Calculations on a neutral molybdenum monovacancy (V_{Mo}) (next to 3 Se and 3 Te) in WMoSe3Te (P3m1) (36 atoms per supercell, pure elements as reference) with DFT-LDA (remark: doubtful: it includes the strain energy of another functional's geometry) yield a ΔEf of 4.08 eV.

Calculations on a 2D form of dithallium oxide (Tl2O) (R-3m) (1-layer-thick film) with PBEsol+D3(BJ) yield an electron affinity of 3.84 eV.

With optB86b-vdW, we obtain for a substitutional scandium impurity at the tungsten site (Sc_{W}) in WTiSe4 (P-6m2) (1 in every 4 substituted) a DOS near EF (about ±0.4 eV) of 0.533 states/eV per atom.

With GGA-PBEsol, we obtain for elpasolite Rb2KVF6 an a-axis lattice constant of 8.785 Å. As measured, Rb2KVF6 (Fm-3m) has a = 8.855 Å.

Calculations on Bi4AsSe4Br (C2/m) with PBEsol+D3(BJ) yield an enthalpy of formation of -0.36 eV/atom.

Calculations on a 2D form of SbP2 (P2_1/m) (2L) with PBE+D3(BJ) yield a calculated energy band gap of 0.00 eV.

Calculations on Hf6CoNi3Si6 (Cm) with GGA-PBEsol yield an enthalpy of formation of -0.93 eV/atom.

Calculations on the Co2Cu2Al(1 1 0) surface (Imm2) (4.1 Å slab) with r²SCAN yield a net magnetic moment μ of 0.71 μ_B/atom.

With GGA-PBE, we obtain for a neutral nitrogen monovacancy (V_{N}) (next to 3 Hf and 3 Ti) in TiHfCN (R3m) (supercell of 32 atoms) a DOS near EF (about ±0.4 eV) of 0.274 states/eV per atom.

Calculations on a substitutional cadmium impurity at the copper site (Cd_{Cu}) in NiCuAl (P3m1) (11.1% Cd substitution) with GGA-PBE yield an a-axis lattice constant of 2.707 Å, a unit cell dimension c of 6.110 Å, an average nearest-neighbor distance at the 12-coordinate dopant site of 2.730 Å and a volume change per atom of 2.820 %.

Calculations on a substitutional nitrogen impurity at the oxygen site (N_{O}) in hafnium(IV) oxide (HfO2) (P4_2/nmc) (25% N doping, +1% biaxial strain in the (001) plane) with HSE06@PBE yield a calculated widest gap in the density of states around EF of 1.659 eV, a calculated E_LUMO − E_HOMO of 1.551 eV, a total magnetic moment per cell of 1 Bohr magnetons and a maximum local spin moment of 0.265 Bohr magnetons. When HfO2 (phase not stated) is measured, the band gap is 6.0 eV (gate dielectric).

Calculations on the (10-10) surface of wurtzite AlAs (P63mc) (13.9 Å film) with LAK yield an electron affinity of 3.58 eV. When AlAs (F-43m) is measured, the electron affinity is 3.5 eV (300 K).